{"compound": "Cd2PCl", "space_group": "P3m1", "system": "(11-20) surface, 8.6 Å film", "method": "HSE03", "calculated band-gap energy [eV]": 1.46}
{"compound": "MgO", "space_group": "Fm-3m", "system": "(110) surface, 6.0 Å film", "method": "PBEsol", "calculated band-gap energy [eV]": 1.98, "observed": "bulk MgO (Fm-3m): band gap 7.8 eV"}
{"compound": "ordered Si₀.₇₅Ge₀.₂₅O₂", "space_group": "#12", "method": "PW91", "calculated band-gap energy [eV]": 3.47}
{"compound": "ordered HfSiSe₀.₅S₀.₅", "space_group": "#99", "method": "HSE06", "calculated band-gap energy [eV]": 0.00}